{"formula": "monoclinic CaZrTi2O7", "sg": "No. 5", "xc": "rigid-ion Morse (force field)", "remark": "doubtful: it relaxed to a cell whose proportions differ from the given one's by over 8%", "cell volume per atom [Å3/atom]": 14.4}
{"formula": "LiRuF6", "sg": "P312", "xc": "GAM", "cell volume per atom [Å3/atom]": 12.7}
{"formula": "tetragonal CaPdAuAg", "sg": "No. 119", "xc": "r2SCAN", "cell volume per atom [Å3/atom]": 18.7}
{"formula": "tetragonal K2MgPbTe4", "sg": "No. 121", "xc": "PET-OMAD-S (machine-learned potential)", "cell volume per atom [Å3/atom]": 33.3}
{"formula": "rhombohedral Nb2AlC", "sg": "No. 166", "xc": "PBEsol", "cell volume per atom [Å3/atom]": 14.6}
{"formula": "monoclinic ScGaN2", "sg": "No. 8", "case": "+1% uniaxial strain along [010]", "xc": "r2SCAN", "cell volume per atom [Å3/atom]": 12.5}
{"formula": "In5AsSb4", "sg": "R3m", "xc": "HSE06", "cell volume per atom [Å3/atom]": 33.8}
{"formula": "tetragonal Cd2SnSiBi4", "sg": "No. 82", "xc": "vdW-DF-C09", "cell volume per atom [Å3/atom]": 35.9}
{"formula": "orthorhombic BeZn2S3", "sg": "No. 44", "xc": "PET-MAD-S 1.6 (machine-learned potential)", "cell volume per atom [Å3/atom]": 17.7}
{"formula": "cubic BAs", "sg": "F-43m", "case": "at 12 GPa", "xc": "GFN1-xTB (tight binding)", "cell volume per atom [Å3/atom]": 12.2, "expt.": "BAs (F-43m) at ambient pressure: volume = 13.63 Å³/atom (diffraction)"}
{"formula": "cubic LiMoOsAl", "sg": "No. 216", "case": "-1.2% biaxial strain in the (001) plane", "xc": "r2SCAN", "cell volume per atom [Å3/atom]": 13.6}
{"formula": "orthorhombic Ti3CN2", "sg": "No. 71", "xc": "PBEsol", "cell volume per atom [Å3/atom]": 9.5}
{"formula": "hexagonal W2RuN", "sg": "No. 187", "xc": "PBEsol", "cell volume per atom [Å3/atom]": 12.4}
{"formula": "L12 Ni3Fe", "case": "-2% uniaxial strain along [110]", "xc": "LDA", "cell volume per atom [Å3/atom]": 10.2, "expt.": "unstrained Ni3Fe (Pm-3m): volume = 11.14 Å³/atom (diffraction)"}
{"formula": "β-MoGe2", "sg": "I4/mmm", "case": "+1.6% uniaxial strain along [001]", "xc": "r2SCAN", "cell volume per atom [Å3/atom]": 15.2, "expt.": "unstrained MoGe2 (Pnma): volume = 15.65 Å³/atom (diffraction)"}
{"formula": "V3Mo2", "sg": "R-3m", "case": "-1.5% uniaxial strain along [0001]", "xc": "PET-OMat-S (machine-learned potential)", "cell volume per atom [Å3/atom]": 14.3}